formula & symmetry & system & method & remark & result & lab value \\
\hline
KScCl3 & Pnma & - & r²SCAN & - & average volume per atom 25.9 Å³ per atom & - \\
cobalt metaborate & Imm2 & double counting: following, kelvin: 600 & PBEsol+DMFT at 600 K & - & magnetic-ion PDOS normalized to the total DOS at the poorer DMFT gap edge (0 when the gap is absent or determined by a wide band) 75 %; DMFT average long-lived local moment per Co atom 2.9 μB & - \\
Rb4Ra2SnAs4 & Cc & - & r2SCAN+rVV10 & - & density ρ 4.83 g/cc; energy above the convex hull of competing phases -30 meV atom⁻¹; cohesion energy 2.83 eV per atom & - \\
Li2AuBi & Cmcm & - & r2SCAN+rVV10 & - & density ρ 8.42 g/cc; energy above the convex hull of competing phases 29 meV atom⁻¹; cohesion energy 2.83 eV per atom; D(EF) 0.05 per eV per atom & - \\
TlGaF4 & P4/mbm & - & HSE & - & calculated minimum direct energy gap 5.52 eV & - \\
GdRh3C & Pm-3m & - & r²SCAN & the magnetic order is undecided & net spin moment 1.40 μB/atom & saturation moment per atom 1.402 μB (cubic perovskite, powder, in a saturating field, SQUID magnetometry) \\
SCl8 & P1 & - & HSE06+D3 & - & calculated energy band gap 3.34 eV & - \\
CsAcSnO4 & I4mm & - & r2SCANh & - & calculated energy band gap 3.97 eV & - \\